We ran DFT-r2SCAN on AlMo3O6 (R-3) (remark: the magnetic order is undecided) and found that its largest atomic magnetic moment is 0.57 μ_B, its magnetisation μ$_{0M}$ is 0.00 T, its unsigned degree of spin polarisation at E$_F$ is 0.00 % and its lowest energy among non-FM spin configurations, referenced to FM is -3.8 meV per magnetic atom.
We ran DFT-r2SCAN on orthorhombic VMn$_2$Pd$_3$ (Amm2, No. 38) (remark: the magnetic order is undecided) and found that its largest atomic magnetic moment is 3.98 μ_B, its magnetisation μ$_{0M}$ is 0.00 T and its unsigned degree of spin polarisation at E$_F$ is 0.00 %.
When monoclinic Cs$_2$BiCu$_3$F$_{11}$ (Cm, No. 8) is calculated with r²SCAN+U, the largest atomic magnetic moment is 0.81 μ_B, the magnetisation μ$_{0M}$ is 0.00 T and the lowest energy among non-FM spin configurations, referenced to FM is -24 meV per magnetic atom.
We ran r²SCAN+U on LaCu2O4 (C2/c) (remark: the magnetic order is undecided) and found that its largest atomic magnetic moment is 0.63 μ_B, its magnetisation μ$_{0M}$ is 0.14 T and its lowest energy among non-FM spin configurations, referenced to FM is 1 meV per magnetic atom.
In the lab, LaCo2As2 (I4/mmm) shows a saturation moment per atom of 0.2 μB (single crystal, 2 K, magnetization against field). We ran DFT-r2SCAN on tetragonal LaCo$_2$As$_2$ (I4/mmm, No. 139) and found that its largest atomic magnetic moment is 1.03 μ_B, its magnetisation μ$_{0M}$ is 0.27 T, its unsigned degree of spin polarisation at E$_F$ is 4 % and its lowest energy among non-FM spin configurations, referenced to FM is 5 meV per magnetic atom.
We ran r²SCAN+rVV10 on AuRuF7 (P21/c) and found that its largest atomic magnetic moment is 1.52 μ_B and its lowest energy among non-FM spin configurations, referenced to FM is -29 meV per magnetic atom.
We ran r²SCAN+rVV10 on rhombohedral ZrNb$_2$O$_5$ (R$\bar{3}$, No. 148) (remark: the magnetic order is undecided) and found that its largest atomic magnetic moment is 0.14 μ_B and its magnetisation μ$_{0M}$ is 0.02 T.
We ran DFT-r2SCAN on tetragonal NaCoAs (P4/nmm, No. 129) (remark: the magnetic order is undecided) and found that its largest atomic magnetic moment is 1.16 μ_B, its magnetisation μ$_{0M}$ is 0.00 T, its unsigned degree of spin polarisation at E$_F$ is 0.00 % and its lowest energy among non-FM spin configurations, referenced to FM is -1 meV per magnetic atom.
We ran DFT-r2SCAN on orthorhombic Zn$_3$AlCrN$_4$ (Pmn2$_1$, No. 31) (remark: the magnetic order is undecided) and found that its largest atomic magnetic moment is 0.92 μ_B, its magnetisation μ$_{0M}$ is 0.11 T, its unsigned degree of spin polarisation at E$_F$ is 85 % and its lowest energy among non-FM spin configurations, referenced to FM is 0.0 meV per magnetic atom.
When trigonal Mn$_2$Co$_3$Ir (P$\bar{3}$m1, No. 164) is calculated with DFT-r2SCAN, the largest atomic magnetic moment is 3.52 μ_B, the magnetisation μ$_{0M}$ is 2.14 T, the unsigned degree of spin polarisation at E$_F$ is 2 % and the lowest energy among non-FM spin configurations, referenced to FM is 151 meV per magnetic atom.
We ran r²SCAN+rVV10 on tetragonal ZrNbFe$_2$Co$_2$AlSn (P$\bar{4}$m2, No. 115) and found that its largest atomic magnetic moment is 1.69 μ_B, its magnetisation μ$_{0M}$ is 0.00 T, its unsigned degree of spin polarisation at E$_F$ is 0.00 % and its lowest energy among non-FM spin configurations, referenced to FM is -112 meV per magnetic atom.
We ran r²SCAN+U on monoclinic BaNi$_2$SiO$_6$ (C2/m, No. 12) (remark: the magnetic order is undecided) and found that its largest atomic magnetic moment is 1.67 μ_B, its magnetisation μ$_{0M}$ is 0.10 T, its unsigned degree of spin polarisation at E$_F$ is 8 % and its lowest energy among non-FM spin configurations, referenced to FM is 0.0 meV per magnetic atom.
When TiAu2 (I4/mmm) is calculated with DFT-r2SCAN, the largest atomic magnetic moment is 0.65 μ_B, the magnetisation μ$_{0M}$ is 0.00 T, the unsigned degree of spin polarisation at E$_F$ is 0.00 % and the lowest energy among non-FM spin configurations, referenced to FM is -18 meV per magnetic atom.
When tetragonal CrMoO$_4$ (I4$_1$md, No. 109) is calculated with r²SCAN+U, the largest atomic magnetic moment is 2.41 μ_B, the magnetisation μ$_{0M}$ is 0.73 T and the lowest energy among non-FM spin configurations, referenced to FM is 22.5 meV per magnetic atom.
When Fe9(OH)27·5H2O (P1) is calculated with r²SCAN+U+rVV10 (remark: the magnetic order is undecided), the largest atomic magnetic moment is 4.03 μ_B, the magnetisation μ$_{0M}$ is 0.09 T and the lowest energy among non-FM spin configurations, referenced to FM is -9 meV per magnetic atom.
We ran r²SCAN+U on Li5V3O6F2 (Pmma) (remark: the magnetic order is undecided) and found that its largest atomic magnetic moment is 1.49 μ_B, its magnetisation μ$_{0M}$ is 0.17 T and its lowest energy among non-FM spin configurations, referenced to FM is -43 meV per magnetic atom.